orthorhombic magnesium manganese vanadium oxide MgMn$_{2}$V$_{2}$O$_{8}$ in Amm2
functional: PBE+U
cell volume per atom: 13.0 Å³ per atom

Cs2NaAgF6 in Fm-3m
functional: WC
cell volume per atom: 17.3 Å³ per atom

WMoGe2Si2 in Cm
functional: DFT-PBEsol
cell volume per atom: 14.1 Å³ per atom

LiBiTeO6 in Imma, +1% biaxial strain in the (001) plane
functional: PET-OMat-S+D3(BJ) (machine-learned potential)
cell volume per atom: 16.0 Å³ per atom

monoclinic yttrium tantalum oxide YTaO$_{4}$ in C2/c
functional: DFT (r2SCAN)
cell volume per atom: 21.9 Å³ per atom
observed: YTaO4 (P2/c): volume = 12.22 Å³/atom (diffraction)

InGa2Al3N6 in P3m1, -0.8% biaxial strain in the (10-10) plane
functional: PET-OMat-S+D3(BJ) (machine-learned potential)
cell volume per atom: 11.5 Å³ per atom

Ba2LaTaO6 in R-3, -1.5% uniaxial strain along [0001]
functional: DFT-PBE
cell volume per atom: 16.5 Å³ per atom

tetragonal Fe-Co-Pd compound FeCoPd$_{2}$ in I$\bar{4}$m2
functional: EAM (force field)
cell volume per atom: 13.2 Å³ per atom